formula & symmetry & case & method & remark & result & measured \\
\hline
VReSb₄ & Cm & - & r²SCAN & without LO-TO splitting & highest optical phonon frequency at Γ 272 cm^-1 & - \\
2H-zinc monosulfide & - & +2.25% uniaxial strain along [1-100] & PET-OMat-S (machine-learned potential) & - & κl,avg (300 K) 28.09 W/(m·K); phonon thermal conductivity κph in the plane normal to c at room temperature 28.31 W/(m·K); c-axis component of the lattice thermal conductivity tensor at room temperature 27.64 W/(m·K); Tr(κL)/3 at room temperature with zero isotopic mass variance 30.13 W/(m·K) & unstrained ZnS (sphalerite, F-43m): thermal conductivity = 26.6 W/(m K); unstrained ZnS (wurtzite, P63mc): thermal conductivity = 27 W/(m K) (in the basal plane); unstrained ZnS (zincblende, F-43m): thermal conductivity = 26.4 W/(m K) (273 K, natural mineral) \\
Ti₂TaW₃ & Cmmm & - & TM & - & computed VBM–CBM gap 0.0 eV & - \\
GaAlAs₂ & P3m1 & +1% biaxial strain in the (0001) plane & SCAN & - & average volume per atom 23 Å³ per atom & - \\
polonium(IV) oxide & Fm-3m & +2% biaxial strain in the (001) plane & HISS+SOC & - & computed VBM–CBM gap 2.2 eV & - \\
GaBNSb & P3m1 & +3.6% biaxial strain in the (0001) plane & r²SCAN & - & out-of-plane strain normal to (0001) -0.769 % & - \\
Ga₃Al₃B₂Sb₈ & R3m & - & PET-MAD-S 1.6 (machine-learned potential) & - & average volume per atom 26 Å³ per atom & - \\
W₆PbGe₂P₃ & Cmm2 & - & OFR2 & - & ΔEf 0.1 eV atom⁻¹ & - \\
ZrPt3Si2 & P6/mmm & - & HSE & - & C33 381.4 GPa; C44 34.67 GPa; Poisson's ratio νH in the Hill approximation 0.410; vL (polycrystal) 4.562 km s⁻¹; aggregate shear-wave velocity VS 1.778 km s⁻¹; Debye characteristic temperature from elastic data 238.1 K & - \\
scandium(III) phosphate & P2₁/c & - & HSE12 & - & computed lowest direct band-gap energy E_dir 5.679 eV & - \\
Ag2ZnGeTe4 & I-4 & +1.2% shear strain between [100] and [001] & PBE0 & - & computed VBM–CBM gap 1.5 eV & - \\
ZrV₂N₃ & P4/nmm & - & r2SCAN+SOC & - & D(E) averaged from about 0.4 eV below to about 0.4 eV above EF 0.694 states/eV per atom & - \\
FeB-type hafnium monosilicide & - & +1% biaxial strain in the (100) plane & MACE-MPA-0 (machine-learned potential) & without LO-TO splitting & highest optical phonon frequency at Γ 339 cm^-1 & - \\
Ag₂CdGeSe₄ & I-4 & - & r²SCAN & - & average volume per atom 26 Å³ per atom & - \\
V3N2 & R-3c & on the lattice of Nb3N2 & r²SCAN & - & D(E) averaged from about 0.2 eV below to about 0.2 eV above EF 0.863 states/eV per atom & - \\
NaAlSbH & P6₃mc & - & PET-OMat-S (machine-learned potential) & - & average volume per atom 23 Å³ per atom & - \\
AlBN₂ & Pmn2₁ & - & GGA-PBEsol & - & aggregate shear-wave velocity VS 6.984 km s⁻¹; Debye characteristic temperature from elastic data 1152 K & - \\
Ga₂At₃ & I4₁/amd & +1.5% biaxial strain in the (110) plane, other dimensions held & HSE & - & computed VBM–CBM gap 0.0 eV & - \\
CuAl₂Se₃Br & Cm & - & r²SCAN & - & average Br-site bond length (2 nearest neighbors) 2.429 angstrom & - \\
YCuMnGe2 & I-4m2 & +1.5% uniaxial strain along [110] & r²SCAN & - & average lateral strain -0.402 % & - \\
B1 indium monophosphide & - & - & GGA-PBEsol & - & average volume per atom 20 Å³ per atom & InP (F-43m): volume = 25.27 Å³/atom (diffraction) \\
Sr2Ca2Sb2S & I4/mmm & - & rev-vdW-DF2 & - & lowest Γ-point phonon frequency excluding acoustic modes (imaginary reported as negative) 48.35 cm^-1 & - \\
Sc₄AuZn₃ & P4/mmm & - & LDA & doubtful: it includes the strain energy of another functional's geometry & ΔEf -0.5 eV atom⁻¹ & - \\
YNbO4 & Cmmm & - & GGA-PBEsol & - & effective mass of electrons 0.83 m0 & - \\